Computed values

tetragonal GeO$_{2}$PbTe in I4mm | MACE-MPA-0 (machine-learned potential) | formation energy: -0.83 eV per atom
trigonal ordered Ge$_{0.375}$Si$_{0.625}$ in P3m1 | DFT-r2SCAN | formation energy: 0.03 eV per atom
orthorhombic PbSc$_{2}$Te$_{4}$ in Pnma | DFT-r2SCAN (remark: doubtful: it includes the strain energy of another functional's geometry) | formation energy: -1.16 eV per atom
tetragonal O$_{6}$PbSr$_{2}$Ti in P4/mmm | MACE-MPA-0 (machine-learned potential) | formation energy: -2.49 eV per atom
GeO2 in C2/c | DFT-PBE | formation energy: -1.57 eV per atom [measured: GeO2 (phase not stated): formation enthalpy = -538 kJ/mol (298 K)]
hexagonal InNi$_{2}$ | optB88-vdW (remark: doubtful: it includes the strain energy of another functional's geometry) | formation energy: -0.03 eV per atom
rhombohedral AlBNP in R3m | DFT (LDA) (remark: doubtful: it includes the strain energy of another functional's geometry) | formation energy: -0.51 eV per atom
monoclinic Ag$_{9}$AuInSb in Pm | DFT-PBEsol | formation energy: -0.03 eV per atom
AuInSe2 in P3m1 | DFT-PBE (remark: doubtful: it includes the strain energy of another functional's geometry) | formation energy: -0.24 eV per atom
Sc8P3I3 in C2/m | vdW-DF2 (remark: doubtful: it includes the strain energy of another functional's geometry) | formation energy: -0.85 eV per atom
trigonal Ge$_{9}$Pb$_{3}$Sn$_{4}$ in P3m1 | DFT-PBEsol | formation energy: 0.19 eV per atom
monoclinic C$_{2}$Co$_{3}$Ni in Pm | RPBE | formation energy: 0.11 eV per atom
cubic Cu$_{3}$S$_{4}$Sb in I$\bar{4}$3m | DFT-r2SCAN | formation energy: 0.24 eV per atom [measured: Cu3S4Sb (I-42m): formation enthalpy = -0.321 eV/atom (powder, 298 K, EMF)]
trigonal ordered In$_{0.25}$Ga$_{0.75}$Se in P3m1 | PBE+D3(BJ) | formation energy: -0.52 eV per atom
CuZnO2 in P3m1 | DFT-PBEsol | formation energy: -0.92 eV per atom
monoclinic ordered Sc$_{0.5}$Al$_{0.5}$N in C2 | DFT-PBE | formation energy: -1.43 eV per atom